{"formula": "BaSrCaPbSe4", "sg": "No. 2", "case": "ordered, space group P2/m", "xc": "r2SCAN", "atomic volume [Å³/atom]": 31.0}
{"formula": "MnPd2Li", "sg": "Fm-3m", "xc": "MS-B86bl", "atomic volume [Å³/atom]": 14.1}
{"formula": "La6Al2NO", "sg": "No. 225", "case": "-2% equibiaxial strain in (110)", "xc": "MACE-MPA-0 (machine-learned potential)", "atomic volume [Å³/atom]": 25.2}
{"formula": "C3H7AsO2", "sg": "No. 2", "xc": "r2SCAN+D3(BJ)", "atomic volume [Å³/atom]": 10.6}
{"formula": "zirconium platinum selenide (ZrPt2Se6)", "sg": "No. 12", "case": "-1.2% equibiaxial strain in (001)", "xc": "HSE06+D3", "atomic volume [Å³/atom]": 22.7}
{"formula": "InGe", "sg": "F-43m", "xc": "vdW-DF2", "atomic volume [Å³/atom]": 34.6}
{"formula": "titanium tantalum tungsten sulfide (TiTa2WS8)", "sg": "No. 10", "xc": "BEEF-vdW", "atomic volume [Å³/atom]": 20.7}
{"formula": "cesium gold germanide (Cs3AuGe4)", "sg": "No. 59", "lab value": "volume = 35.69 Å³/atom (diffraction)", "xc": "r2SCAN", "atomic volume [Å³/atom]": 36.7}
{"formula": "Cs2LiInCl6", "sg": "Fm-3m", "lab value": "Cs2LiInCl6 (R-3m): volume = 28.02 Å³/atom (diffraction)", "xc": "HSE06", "atomic volume [Å³/atom]": 28.1}
{"formula": "PtPdNi2SiGe3", "sg": "No. 6", "xc": "PBEsol", "atomic volume [Å³/atom]": 14.3}
{"formula": "Mg5BeSSe5", "sg": "No. 146", "xc": "r2SCAN", "atomic volume [Å³/atom]": 23.9}
{"formula": "Co-Ni-Pt-Al compound Co10NiPtAl4", "sg": "No. 44", "case": "under uniaxial strain of -3% in the [100] direction", "xc": "EAM (force field)", "atomic volume [Å³/atom]": 12.3}